Simulation summary

compound	symmetry	case	experimental value	theory	remark	result
Au	-	substitutional copper, 1-in-27 replacement	-	DFT-PBEsol	-	lattice parameter along the a axis 4.066 angstrom; average bond length at the dopant site (12 nearest neighbors) 2.835 angstrom; change in cell volume per atom -1.022 %
TiSi2	-	(001)-oriented film, ~11 Å thick, outermost Ti replaced by Zr	-	DFT (LDA)	-	workfunction 3.56 eV
Ge2N2O(110)	Cmc21	d_slab = 19.7 Å	-	DFT-PBEsol	-	calculated Eg (direct) 2.194 eV
moganite (SiO2)	C2/c	-	SiO2 (P42/mnm): optical gap 8.75 eV (single crystal, 290 K, optical absorption threshold)	PBE0@PBE	-	calculated Eg (direct) 8.743 eV
Ba2NaAgCu2O4	P-1	substitutional palladium impurity at the copper site (6-fold site), 1-in-6 replacement	-	DFT-r2SCAN	doubtful: it includes the strain energy of another functional's geometry	substitutional energy 1.00 eV
Mg2SnSiN4	I-4	-	-	HSE06@PBE	-	calculated maximum gap around the Fermi energy 3.389 eV; calculated E_gap (HOMO-LUMO) 3.389 eV
LiAuSn	P63/mmc	-	volume 19.01 Å³/atom (diffraction)	DFT-PBE	-	V/N 20.0 A^3/atom
MoSi3C4	P3m1	-	-	LAK	doubtful: the average over energy may be far from the value at the Fermi level itself, and can even change the other way	DOS near EF (about ±0.4 eV) 0.265 states/eV per atom
TaAl(110)	P4/mmm	d_slab = 7.9 Å	-	DFT-PBEsol	-	workfunction 4.19 eV
VCo2NiSi2	Pmn21	(100) surface, 7.3 Å film	-	DFT-PBE	-	workfunction 4.68 eV
ordered PbS0.5Se0.5	R-3m	-	PbS0.5Se0.5 (alloy, Fm-3m): band gap 0.33 eV (300 K)	DFT-HSE06	-	calculated Eg (direct) 0.719 eV
CdCl2-type NiCl2	-	two-dimensional (2D) nanosheet, 1L	-	DFT (LDA)	-	conduction band minimum below the vacuum level 5.62 eV
CsLuS2(11-20)	R-3m	d_slab = 4.0 Å	-	DFT-r2SCAN	-	mean nearest-neighbour distance 2.821 angstrom; film thickness (nucleus to nucleus) 2.873 angstrom; shortest interatomic distance 2.553 angstrom
ordered Cd0.8Hg0.2S(11-20)	R3m	d_slab = 8.4 Å	-	DFT-PBE	-	conduction band minimum below the vacuum level 4.50 eV
Pb3SSeTe(11-20)	P3m1	d_slab = 4.3 Å	-	PW91	-	conduction band minimum below the vacuum level 3.30 eV
In3Ga2AlP6	C2	-	-	DFT-PBEsol	-	ΔHf -0.32 eV per atom